crystal	symmetry	case	theory	remark	result	measured
In4GaAs5	I-4	(100) surface, 4.7 Å film	DFT-PBEsol	-	surface energy 0.86 J/m2	-
Cu3Si	P63/mmc	(0001) surface, 4.1 Å film	DFT-r2SCAN	doubtful	mean density of states in a window of roughly ±0.2 eV centred on EF 0.408 states/eV per atom	-
Pt5Ni4	I4/mmm	-	DFT-r2SCAN	-	mean density of states in a window of roughly ±0.2 eV centred on EF 1.154 states/eV per atom; spin polarization near the Fermi level -68.28 %; highest spin moment of any atom 0.971 μB	-
orthorhombic Cu2 O3	Fdd2, orthorhombic	-	DFT (LDA)	doubtful: it includes the strain energy of another functional's geometry	enthalpy of formation -0.70 eV/atom	-
tetragonal Ag1 Au1 Pt1 Zn1(110) surface	P4mm, tetragonal	slab thickness = 6.1 Å	optB88-vdW	-	calculated band gap 0.00 eV	-
tetragonal Cd1 S2 Zn1(100) surface	P-4m2, tetragonal	slab thickness = 9.8 Å	DFT (LDA)	-	calculated band gap 1.86 eV	-
rhombohedral B3 C1 Ga4 Zr8	R-3m, rhombohedral	-	HISS	-	calculated band gap 0.00 eV	-
AuCu2In	I-4m2	neutral In-on-Au antisite, 36-atom cell, from the pure elements	optPBE-vdW	doubtful: it includes the strain energy of another functional's geometry	formation enthalpy 1.06 eV	-
monoclinic Hf1 S6 Sn1 V1	Cm, monoclinic	freestanding sheet, layer number N = 1	r2SCAN+D3(BJ)	-	magnetic moment per atom 0.11 μB/atom	-
orthorhombic Co1 La1 Sr1(001) surface	Cmcm, orthorhombic	slab thickness = 9.8 Å	rMS-RPBEl	-	calculated band gap 0.00 eV	-
rhombohedral Bi1 Sn2 Zn1(11-20) surface	R3m, rhombohedral	slab thickness = 6.5 Å	PET-MAD-S 1.6 (machine-learned potential)	-	surface energy 0.34 J/m2	-
ThCr2Si2-type RbCo2Se2(100) surface	-	slab thickness = 7.6 Å	DFT-HSE06	doubtful: it includes the strain energy of another functional's geometry	surface energy 0.58 J/m2	-
rhombohedral Co3 Fe1	R-3m, rhombohedral	neutral iron vacancy, supercell size: 36 atoms	DFT-r2SCAN	-	mean density of states in a window of roughly ±0.4 eV centred on EF 0.725 states/eV per atom; spin polarization near the Fermi level -63.03 %; highest spin moment of any atom 2.911 μB	-
Ga4PBi2Sb	P-42m	-	DFT-r2SCAN	-	theoretical density 6.319 g cm⁻³; mean nearest-neighbour distance 2.540 angstrom; lattice parameter along the a axis 6.052 angstrom; cell parameter along the c axis 6.097 angstrom; mean bond length at the Bi site for 4-fold coordination 2.707 angstrom; mean bond length at the Sb site for 4-fold coordination 2.660 angstrom	-
tetragonal Al1 Pd1 Pt6	P4/mmm, tetragonal	cobalt substitutional on palladium, substituted fraction x = 1/4	HSE03	-	mean density of states in a window of roughly ±0.4 eV centred on EF 0.687 states/eV per atom; spin polarization near the Fermi level -2.61 %; total spin moment per cell 4.708 μB; highest spin moment of any atom 2.562 μB	-
monoclinic Cu1 Sc1 Se2(100) surface	C2/m, monoclinic	slab thickness = 12.5 Å	DFT-PBEsol	-	surface energy 0.33 J/m2	-
monoclinic Mo1 Se3 Te5 W3	Cm, monoclinic	niobium substitutional on tungsten (site 2 of 3), substituted fraction x = 1/6	r2SCAN+rVV10	-	lattice parameter along the a axis 28.26 angstrom; unit-cell edge length b 3.471 angstrom; cell parameter along the c axis 6.009 angstrom; mean distance between the dopant and its 6 nearest neighbours 2.702 angstrom; per-atom volume change ΔV/V0 0.439 %	-
Fe3Pt	P63/mmc	(0001) surface, 19.2 Å film	MEAM (force field)	-	surface energy 2.32 J/m2	-
hexagonal Al3 Pd2 Pt1 Zr3	P-62m, hexagonal	-	HISS	-	calculated band gap 0.00 eV	-
trigonal C1 Mo1 V1(11-20) surface	P3m1, trigonal	slab thickness = 5.9 Å	DFT-HSE06	-	mean density of states in a window of roughly ±0.2 eV centred on EF 0.449 states/eV per atom	-
monoclinic F2 O9 Pb2 Ti4	C2/m, monoclinic	neutral oxygen vacancy (site 4 of 5), supercell size: 34 atoms	DFT-HSE06	-	calculated largest energy gap near the Fermi level 2.386 eV; calculated energy of the lowest unoccupied state relative to the highest occupied state 1.035 eV	undoped F2 O9 Pb2 Ti4 (C2/m): band gap = 3.0 eV (powder, UV-visible diffuse reflectance)
tetragonal Mo2 O6 V1	P42/mnm, tetragonal	neutral molybdenum vacancy, supercell size: 36 atoms	DFT-HSE06	doubtful	total spin moment per cell 4 μB; highest spin moment of any atom 1.754 μB	-
trigonal As1 Mo1	P3m1, trigonal	neutral arsenic self-interstitial, supercell size: 36 atoms	DFT-HSE06	-	mean density of states in a window of roughly ±0.4 eV centred on EF 0.336 states/eV per atom	-
rhombohedral Ag1 In1 Se1 Te1	R3m, rhombohedral	arsenic substitutional on tellurium, substituted fraction x = 1/7	DFT-HSE06	-	mean density of states in a window of roughly ±0.4 eV centred on EF 0.198 states/eV per atom	-
tetragonal Ag2 In1 Mg2(100) surface	P4/mbm, tetragonal	slab thickness = 7.5 Å	mBEEF	-	workfunction 3.93 eV	-
Sr3Pt4Ge2	C2/m	La substituting for Sr (12-fold site), 1 in 9	HSE03	-	mean density of states in a window of roughly ±0.4 eV centred on EF 0.363 states/eV per atom	-
monoclinic La3 Ni8 Sc1	Cm, monoclinic	neutral nickel vacancy (site 1 of 4), supercell size: 36 atoms, reference: pure elements	DFT-r2SCAN	-	formation enthalpy 1.23 eV	-
tetragonal Au1 Fe2 Pt1	P4/mmm, tetragonal	-	EAM (force field)	-	Hill-averaged shear modulus GH 53.93 GPa; Young's modulus (Voigt–Reuss–Hill average) 147.3 GPa; C11 285.1 GPa; C12 116.9 GPa; C13 159.8 GPa; C33 207.1 GPa	-
CsLiMgS2	C2/m	Br substituting for S (5-fold site), 1 in 12	PBEsol+D3(BJ)	-	calculated largest energy gap near the Fermi level 2.944 eV; calculated energy of the lowest unoccupied state relative to the highest occupied state 0.000 eV	-
tetragonal Co2 La2 Mg1(101) surface	P4/mbm, tetragonal	slab thickness = 8.7 Å	HSEsol+SOC	doubtful: it includes the strain energy of another functional's geometry	surface energy 0.65 J/m2	-
orthorhombic Ba1 Ca1 Se3 Zn1	Cmcm, orthorhombic	sodium substitutional on calcium, substituted fraction x = 1/6	DFT-PBEsol	-	substitutional energy 3.12 eV	-
monoclinic Ni3 O6 Tl1(100) surface	C2/m, monoclinic	slab thickness = 9.4 Å	GAM	-	magnetic moment per atom 0.20 μB/atom	-